First-principles data

Compound  Space group  Case  expt.  Method  Remark  Atomic volume [Å³/atom]
Li₂MgI₄  Cmmm  -  -  GGA-PBEsol  -  29.4
tetragonal scheelite LuNbO₄  -  -  -  SevenNet-l3i5 (machine-learned potential)  -  12.2
IrAgPtNiAl₄  Pmmm  -  -  LDA  -  13.5
Zr₃S₃Se₂Te  P3m1  -1.6% biaxial strain in the (0001) plane  -  rev-vdW-DF2  -  23.8
Sn₂Cd₃STe₄  C2/m  -  -  r²SCAN  -  28.4
bcc Fe  -  +1% biaxial strain in the (110) plane  unstrained Fe (Im-3m): volume 11.64 Å³/atom (10 K, diffraction)  GGA-PBEsol  -  10.9
ordered Ga₀.₅Al₀.₅P₀.₅As₀.₅  P3m1  -1.5% biaxial strain in the (0001) plane  -  MS2  -  21.2
AuVF₆  R3̄  -  -  HSE  -  16.2
CaYB₂S₆  R3̄  -  -  r²SCAN  -  22.8
ordered GaSn₀.₅Ge₀.₅SbTe₄  Pm  -  -  rev-vdW-DF2  -  30.0
Ta₅Pb  Cmmm  -  -  PET-MAD-S 1.6 (machine-learned potential)  -  18.8
BaIrPtO₆  P312  -0.5% biaxial strain in the (0001) plane  -  MACE-MPA-0 (machine-learned potential)  -  15.9
Fe₅RhPt₂  I4/mmm  -  -  MACE-MPA-0 (machine-learned potential)  -  13.5
Ag₂ZrSSe₂  Cmc2₁  -  -  GGA-PBEsol  -  23.9
nitronium nitrate (N₂O₅)  P6₃/mmc  at 0.5 GPa  N2O5 (P63/mmc) at ambient pressure: volume 11.89 Å³/atom (diffraction)  rev-vdW-DF2  -  11.4
Ag₄SnSb  P4mm  -  -  GGA-PBEsol  -  20.0
LaPdIn₂Si  I4mm  -  -  r²SCAN  -  22.5
L12 Fe₃Ga  Pm3̄m  +1.5% uniaxial strain along [111]  unstrained Fe3Ga (Pm-3m): volume 12.67 Å³/atom (diffraction)  LDA  -  11.3
C17Fe5NiO16  P-1  -  volume 15.32 Å³/atom (296 K, diffraction)  rVV10  -  14.4
SiCl₄  I4̄3m  -  -  HSE06+D3  -  36.7
ordered Al₀.₂₅Ga₀.₇₅SnS  Pm  -  -  r2SCAN+rVV10  doubtful: the cell's symmetry or starting geometry may have kept it from a lower structure  24.1
CaMgTi₄O₁₀  Amm2  -  -  PET-OMat-S+D3(BJ) (machine-learned potential)  -  14.0
CrCo₄Ga₃  P4/mmm  -  -  PET-OMat-S (machine-learned potential)  -  11.9
Co7Ga  I4/mmm  -  -  HSEsol  doubtful  11.2
L12 Fe₃Pt  -  -  volume 12.97 Å³/atom (diffraction)  MACE-MPA-0 (machine-learned potential)  -  13.1
NbW₃S₇Se  P3m1  -0.75% biaxial strain in the (0001) plane  -  rev-vdW-DF2  -  18.3
CaAg₂  P6/mmm  -  CaAg2 (Imma): volume 23.05 Å³/atom (diffraction)  MS2  -  23.2
ZnAl₂Se₄  R3̄m  +3% biaxial strain in the (0001) plane  unstrained ZnAl2Se4 (I-4): volume 23.58 Å³/atom (diffraction)  r2SCAN+D3(BJ)  -  24.2
Mg2Hg3S5  I-4m2  -  -  WC  -  23.9
VIr₄Ni₃  I4/mmm  -  -  HSE  -  12.5
InAl3P3Sb  Pmm2  -  -  GGA-PBEsol  -  23.6
rhombohedral LaFeO₃  -  +2% uniaxial strain along [11-20]  unstrained LaFeO3 (Pnma): volume 12.11 Å³/atom (diffraction)  r²SCAN  -  12.3